DFT results

GaAlP2 (space group P3m1) (-0.75% uniaxial strain along [11-20]) was studied in MS2, where its volume equals 20.5 Å³/atom.
Ba2PdO3 (space group Immm) was studied in MACE-MPA-0 (machine-learned potential), where its volume equals 18.2 Å³/atom. Experimentally, Ba2PdO3 (Immm) has a volume of 17.39 Å³/atom (diffraction).
Within PBEsol, Ba2TiPbO6 (space group Amm2) is found to have a volume of 14.4 Å³/atom.
Within PBEsol+U, ordered Ba0.5Sr0.5TiO3 (space group P4/mmm, no. 123) is found to have a volume of 12.4 Å³/atom.
Al2 Ga1 O6 Y1 (space group R32, no. 155) (R32 order with 100% unlike pairs) was studied in PBE, where its volume equals 10.6 Å³/atom.
Bi1 Te1 (space group Fm-3m, no. 225) (+1.5% biaxial strain in the (110) plane) was studied in PBE, where its volume equals 34.7 Å³/atom. In the lab, unstrained Bi1 Te1 (Fm-3m) shows a volume of 33.85 Å³/atom (diffraction).
InBPAs (space group R3m) was studied in r²SCAN, where its volume equals 19.5 Å³/atom.
Co7 Mo4 Nb2 (space group R3m, no. 160) was studied in PBEsol, where its volume equals 12.6 Å³/atom.
Au4 P2 Sr1 (space group R-3m, no. 166) was studied in LDA, where its volume equals 18.8 Å³/atom.
Within LDA, RuFeTe4 (space group P2/m) (-1% uniaxial strain along [010]) is found to have a volume of 20.9 Å³/atom.
Al3 In2 N8 Y3 (space group Cm, no. 8) (-1.6% biaxial strain in the (001) plane) was studied in SevenNet-0 (machine-learned potential), where its volume equals 12.2 Å³/atom.
F2 Ge1 (space group Pnma, no. 62) (-0.75% biaxial strain in the (001) plane) was studied in PBE+D3(BJ), where its volume equals 16.3 Å³/atom. As measured, unstrained F2 Ge1 (P212121) has a volume of 16.73 Å³/atom (diffraction).
Hf1 O8 Ti2 W1 (space group Pmm2, no. 25) (+0.75% biaxial strain in the (001) plane) was studied in PBEsol, where its volume equals 17.3 Å³/atom.
Within PBEsol, 4H-ZnS (space group P6_3mc, no. 186) (+0.8% biaxial strain in the (10-10) plane) is found to have a volume of 19.4 Å³/atom. Experiment gives unstrained ZnS (4-layer polytype, P63mc) a volume of 19.81 Å³/atom (diffraction).
Within PBEsol, Pb3 S1 Se2 (space group P-3m1, no. 164) is found to have a volume of 27.5 Å³/atom.
AuBiS4 (space group P2/m) was studied in SevenNet-l3i5 (machine-learned potential), where its volume equals 24.9 Å³/atom.